Compound	Symmetry	Case	Theory	Remark	Result	measured
Bi3Sb5	R3m, rhombohedral	-	r²SCAN	doubtful: the gap is so narrow that the bands may be crossed or inverted	calculated lowest direct band-gap energy E_dir 0.211 eV	-
AlGaB2Sb4	Pmm2, orthorhombic	-	LDA	-	mean atomic volume 23.4 Å³ per atom	-
HfSn3O8	P-42m	-	GGA-PBEsol	-	hole effective mass mh* harmonically averaged over directions 1.343 m₀	-
Ni3CaK4F12	Cmmm, orthorhombic	-	r²SCAN	-	magnetic moment 0.10 μB/atom	-
Nb3CrS6	P6_322, hexagonal	ε_biax = +1.5% in the (10-10) plane	GGA-PBE	-	magnetic moment 0.30 μB/atom	unstrained Nb3CrS6 (sqrt3 x sqrt3 Cr-intercalated 2H-NbS2, P6322): saturation moment per atom 0.268 μB (single crystal, 2 K, M(H) magnetometry)
InAlP2	P-4m2	-1% uniaxial strain along [001]	GGA-PBEsol	-	mean transverse strain ε_trans 0.351 %	-
SnIn3Ag3Sb	Pmm2, orthorhombic	-	GGA-PBEsol	-	lattice parameter a 4.382 Å; b 5.970 Å; lattice constant c 7.036 Å; D_calc 8.196 g cm⁻³; nearest-neighbor distance averaged over all atoms 2.894 Å	-
ZnPtF6	R-3	-	PET-OMat-S (machine-learned potential)	-	mean atomic volume 13.2 Å³ per atom	volume 12.37 Å³/atom (diffraction)
RuNiSi2	P21	-1.2% biaxial strain in the (001) plane	PET-OMat-S+D3(BJ) (machine-learned potential)	-	mean atomic volume 11.7 Å³ per atom	-
Hg2SSe	P-4m2, tetragonal	ε_biax = +1% in the (001) plane	Stillinger-Weber (force field)	without LO-TO splitting	top zone-centre optical mode 336 cm-1	-
InBiPbTe4	I-4m2, tetragonal	-	MACE-MPA-0 (machine-learned potential)	-	E_f -0.20 eV atom⁻¹	-
MnSiN2	Pna2_1, orthorhombic	ε_biax = +1% in the (010) plane	RPBE	-	magnetic moment 0.00 μB/atom	-
SnPbSSe	Amm2, orthorhombic	-	rev-vdW-DF2	-	lattice parameter a 4.290 Å; b 4.210 Å; lattice constant c 11.75 Å; D_calc 6.840 g cm⁻³; nearest-neighbor distance averaged over all atoms 2.726 Å; shortest Se–X distance (X in the first shell) 2.696 Å	-
Al3Ga4As7	Cm, monoclinic	ε_biax = -1.2% in the (100) plane	HSE06@PBE	-	calculated lowest direct band-gap energy E_dir 2.089 eV	-
NiPd3FeMn3	Imm2, orthorhombic	-	GGA-PBEsol	not the ground state	mean atomic volume 13.5 Å³ per atom	-
AgCsF3 perovskite	-	ε_biax = +3% in the (001) plane	GGA-PBE	-	lattice strain perpendicular to the (001) planes -1.493 %	-